Simulation summary

Crystal; Space group; System; Method; Remark; Result; observed
dhcp Al; P63/mmc, hexagonal; initial structure: P63/mmc; DFT (PBEsol); -; volume 16.2 Å³/atom; Al (Fm-3m): volume = 16.60 Å³/atom (diffraction)
trigonal PbGe2C; P3m1, trigonal; external pressure of 0.5 GPa; rev-vdW-DF2; -; density of states within about 0.2 eV of the Fermi level 0.504 states/eV per atom; -
WSeTe; Pm; +2% biaxial strain in the (001) plane; DFT (PBE); -; calculated band gap 0.00 eV; -
Cu2CoSiS4; I-42m; at 10 GPa; TPSS; -; "density of states within about 0.4 eV of the Fermi level 0.285 states/eV per atom; largest spin moment on one atom 1.901 μB"; -
TaNbSb2; P1; P1 order; DFT (PBEsol); -; "density 10.39 g/cm³; mean distance to the nearest neighbour 2.771 Å; lattice constant a 6.582 Å; lattice constant b 7.399 Å; lattice constant c 7.401 Å"; -
tetragonal Sr2VGe2O8; P4bm, tetragonal; -; DFT (r2SCAN); -; largest spin moment on one atom 1.020 μB; -
rhombohedral ZnTlGaO4; R3m, rhombohedral; -; PW91; -; calculated smallest direct gap 0.320 eV; -
trigonal In2NiSn; P3m1, trigonal; external pressure of 8 GPa; DFT (PBEsol); -; density of states within about 0.2 eV of the Fermi level 0.505 states/eV per atom; -
Ca6MgTl; R-3m; +3% biaxial strain in the (0001) plane; SevenNet-l3i5 (machine-learned potential); -; "energy relative to the unstrained cell 7.602 meV/atom; mean in-plane stress, positive in tension 1.131 GPa"; -
tetragonal NbP; I41md, tetragonal; external pressure of 5 GPa; MACE-MPA-0 (machine-learned potential); without LO-TO splitting; highest zone-center phonon frequency 299 cm-1; NbP (I41md) at ambient pressure: highest zone-centre phonon = 391 cm⁻¹ (single crystal, Raman at room temperature)
cubic ordered Mg0.75Cd0.25O; Pm-3m, cubic; under biaxial strain of -1.5% in the (111) plane, other dimensions fixed; DFT (PBE); -; "energy relative to the unstrained cell 5.853 meV/atom; mean in-plane stress, positive in tension -5.640 GPa"; -
HGaO2; Pnnm; -; DFT-LDA; doubtful: it includes the strain energy of another functional's geometry; formation energy -1.89 eV/atom; HGaO2 (Pnma): formation enthalpy = -705.1 kJ/mol, or -1.827 eV/atom (powder, from solubility measurements and heat-capacity entropy)
monoclinic CuAl3; C2/m, monoclinic; under uniaxial strain of +1.2% in the [100] direction; DFT (PBEsol); without LO-TO splitting; highest zone-center phonon frequency 352 cm-1; -
tetragonal Sr2ZrOsO6; P4/mmm, tetragonal; -; DFT (PBE); -; "density of states within about 0.2 eV of the Fermi level 0.326 states/eV per atom; spin polarisation near the Fermi level 3.72 %; largest spin moment on one atom 0.252 μB"; -
orthorhombic Pb3CdSeTe3; Pmmm, orthorhombic; under uniaxial strain of -2.4% in the [010] direction; DFT-LDA; -; uniaxial stress, positive in tension -3.476 GPa; -
CoVSi4; R-3m; -; PET-OMat-S (machine-learned potential); -; "shear modulus (Hill average) 64.94 GPa; Young's modulus (Hill average) 169.0 GPa; elastic constant C11 196.8 GPa; elastic constant C12 123.3 GPa; elastic constant C13 91.36 GPa; elastic constant C33 274.1 GPa"; -
orthorhombic GaSb; Cmcm, orthorhombic; -; DFT (PBEsol); -; "mean distance to the nearest neighbour 2.800 Å; lattice constant a 5.644 Å; lattice constant b 6.104 Å; lattice constant c 15.78 Å; mean distance from the Ga site to its 8 nearest neighbours 2.984 Å"; -
orthorhombic FeCo2Ga; Cmmm, orthorhombic; (001)-plane biaxial strain: +3%; DFT (r2SCAN); -; net magnetic moment 1.33 μB/atom; unstrained FeCo2Ga (Fm-3m): saturation moment per atom = 1.292 μB
NbWO5; Pmc21; -; DFT (PBEsol); doubtful: it includes the strain energy of another functional's geometry; formation energy -2.37 eV/atom; -
tetragonal Ca6As2Cl3Br3; P-4m2, tetragonal; -; DFT (PBEsol); -; volume 27.6 Å³/atom; -
monoclinic ordered WSe1.75Te0.25; Cm, monoclinic; (100)-plane biaxial strain: +1.2%; PBE+D3(BJ); -; "lattice constant a 26.44 Å; lattice constant b 3.347 Å; lattice constant c 5.791 Å; density 9.403 g/cm³; mean distance to the nearest neighbour 2.558 Å; shortest distance from Te to its first shell of neighbours 2.714 Å"; -
La3LuO6; Pm; -; DFT (r2SCAN); -; formation energy -3.75 eV/atom; -
orthorhombic PtPdSi2; Pmn21, orthorhombic; under uniaxial strain of -1.5% in the [010] direction; PET-MAD-S 1.6 (machine-learned potential); -; volume 14.8 Å³/atom; -
trigonal ordered Ge0.25Si0.75O2; P3, trigonal; under uniaxial strain of +0.8% in the [0001] direction; HSE06+D3(BJ); -; calculated smallest direct gap 6.656 eV; -